tetragonal Pb$_2$ScTaO$_6$ [No. 123] was studied in DFT-LDA, where its ρ equals 9.397 g/cm3, its mean nearest-neighbour distance equals 2.123 Å, its lattice parameter a equals 4.009 Å, its c lattice constant equals 8.094 Å and its mean bond length between the Pb site and its 12 nearest neighbours equals 2.854 Å.

Within GGA-PBE, Cu2ScGaO4 [P-3m1] is found to have a bulk elastic modulus of 138 GPa.

Within GGA-PBE, hexagonal HfMoN$_2$ [No. 187] is found to have a DOS within ~0.2 eV of E$_F$ of 0.446 states/eV per atom and a ⟨v$_F$⟩ of 4.749 10⁵ m/s.

orthorhombic SiSe$_2$ (biaxial ε$_∥$ = -1.5%, (100) plane) was studied in DFT-LDA (remark: doubtful: it relaxed to a cell whose proportions differ from the given one's by over 8%), where its computed band gap equals 1.28 eV. When unstrained SiSe2 (phase not stated) is measured, the band gap is 2.4 eV.

Within GGA-PBE, orthorhombic V$_2$Rh$_3$Sn$_2$As [No. 55] is found to have a lattice parameter a of 5.553 Å, a b-axis length of 10.52 Å and a c lattice constant of 4.379 Å.

Within PET-OMat-S (machine-learned potential), orthorhombic Pb$_2$Mg$_3$S$_4$Se [No. 44] is found to have a minimum optical phonon frequency ω$_{min}$ at the Γ point (imaginary modes negative) of -38.69 cm^-1.

Within PBE+D3(BJ), monoclinic ordered Sn$_{0.5}$Ge$_{1.5}$SiN$_4$ [No. 6] (biaxial ε$_∥$ = +1.5%, (001) plane) is found to have an average volume per atom of 12.6 Å³ per atom.

Within GGA-PBEsol, a nanosheet of As$_2$Te$_3$ is found to have a computed minimum direct band gap of 0.843 eV.

trigonal GaAlBN$_3$ [No. 156] (P = 6 GPa) was studied in r2SCAN meta-GGA, where its ΔV/V equals -2.448 %.

Within r2SCAN meta-GGA, a sheet of H2CdO2 is found to have a VBM depth below vacuum of 4.67 eV.

Within GFN1-xTB (tight binding), GaP ([110] axis strained by +2%, remaining dimensions unchanged) (remark: without LO-TO splitting) is found to have a highest Γ-point phonon frequency of 295 cm^-1. Experimentally, unstrained GaP (zinc blende, F-43m) has a highest zone-centre phonon of 367.3 cm⁻¹ (300 K, Raman scattering).

Within MACE-MPA-0 (machine-learned potential), LaFeAl2O6 [P4/mmm] is found to have an average volume per atom of 10.6 Å³ per atom.